When Cr5B3 (I4/mcm) is calculated with r²SCAN+D3, the lattice constant a is 5.390 Å and the c-axis length is 9.823 Å. In the lab, it shows a = 5.46 Å (Cr5B3 type).
We ran r2SCAN meta-GGA on cubic perovskite TlMnCl3 (Pm-3m, cubic) and found that its lattice constant a is 5.003 Å. In the lab, TlMnCl3 (Pm-3m) shows a = 5.02 Å (G0, cubic perovskite, 330 K).
We ran rev-vdW-DF2 on NaYbP2S6 (P-1) and found that its lattice constant a is 6.865 Å, its unit-cell edge length b is 7.107 Å, its c-axis length is 9.086 Å, its unit-cell parameter α is 87.61 deg, its β is 87.26 deg and its unit cell angle ∠(a, b) is 88.89 deg.
We ran B3LYP on Na3Sn2ClF6 (R-3c, rhombohedral) and found that its lattice constant a is 5.807 Å and its c-axis length is 45.765 Å. Experiment gives it a = 5.741, c = 43.503 Å (296 K, X-ray diffraction).